[PBEsol] C54-titanium disilicide, -1% biaxial strain in the (010) plane: atomic volume = 14 Å³ per atom [lab value: unstrained TiSi2 (Fddd): volume 14.14 Å³/atom (diffraction)]
[r2SCAN] CdHg3S3Te (Pmn21): atomic volume = 28 Å³ per atom
[LDA] Ac₂AlInTe₄ (Pm): atomic volume = 31 Å³ per atom
[LDA] ordered SnS₁.₅Se₀.₅ (Ima2): atomic volume = 23 Å³ per atom
[r2SCAN+SOC] HfZrZnGa (F222): atomic volume = 18 Å³ per atom
[HSE06] wurtzite indium antimonide, -4.5% biaxial strain in the (0001) plane: atomic volume = 33 Å³ per atom [lab value: unstrained InSb (F-43m): volume 34.12 Å³/atom (diffraction)]
[rVV10] InBiS3 (C2/m): atomic volume = 26 Å³ per atom
[HSE06] Rb₄AuBr₃ (Cmmm): atomic volume = 43 Å³ per atom
[HSE06] tetragonal rutile tin dioxide: atomic volume = 12 Å³ per atom [lab value: volume 11.92 Å³/atom (diffraction)]
[SOGGA] HgTe (F-43m), +1.2% biaxial strain in the (001) plane: atomic volume = 34 Å³ per atom [lab value: unstrained HgTe (F-43m): volume 33.50 Å³/atom (diffraction)]
[HISS] Ca₂InGaN₂ (P4mm), at 3 GPa: atomic volume = 16 Å³ per atom
[LDA] GeSi₂ (Imma): atomic volume = 21 Å³ per atom
[HSE06] RbKPtC₂ (P3m1): atomic volume = 26 Å³ per atom
[r2SCAN] BaAg₂GaSn (Imm2): atomic volume = 25 Å³ per atom
[PBEsol] Zr₂VFe₃ (R3̄m), at 16 GPa: atomic volume = 13 Å³ per atom
[PET-MAD-S 1.6 (machine-learned potential)] B₂NAs (P4̄m2), at 2.5 GPa: atomic volume = 10 Å³ per atom
[AM05] Al₂BiAsTe₄ (P2/m): atomic volume = 26 Å³ per atom
[LAK] Ni₂SnSb (P6̄m2), +1.2% biaxial strain in the (0001) plane: atomic volume = 18 Å³ per atom
[r2SCAN] ordered TiTe₀.₇₅Se₀.₂₅ (C2): atomic volume = 20 Å³ per atom
[r2SCAN+D3(BJ)] Lu₃AgGa₂ (P4/mmm): atomic volume = 21 Å³ per atom
[r2SCAN+D3(BJ)] GaAlTeS (P3m1), -0.8% biaxial strain in the (0001) plane: atomic volume = 26 Å³ per atom
[PBEsol] WPd₂ (Immm): atomic volume = 15 Å³ per atom
[optB88-vdW] Zr₃SnH (Pm3̄m): atomic volume = 18 Å³ per atom
[HISS] PbSi2CGe2 (P3m1), +2% biaxial strain in the (11-20) plane: atomic volume = 20 Å³ per atom